{"formula": "Zr3Ag", "sg": "I4/mmm, #139", "xc": "PBEsol", "remark": "without LO-TO splitting", "ω_max(Γ) [cm⁻¹]": 192}
{"formula": "SrO2", "sg": "C2/c", "case": "-0.75% biaxial strain in the (001) plane", "xc": "PBEsol", "remark": "without LO-TO splitting", "ω_max(Γ) [cm⁻¹]": 895, "measured": "unstrained SrO2 (I4/mmm): highest zone-centre phonon 865 cm⁻¹ (powder, Raman)"}
{"formula": "CdI2-type HfSe2", "case": "-2.4% equibiaxial strain in (0001)", "xc": "rVV10", "remark": "without LO-TO splitting", "ω_max(Γ) [cm⁻¹]": 218}
{"formula": "AlNi4Sb", "sg": "F-43m", "xc": "PET-OMat-S (machine-learned potential)", "remark": "without LO-TO splitting", "ω_max(Γ) [cm⁻¹]": 370}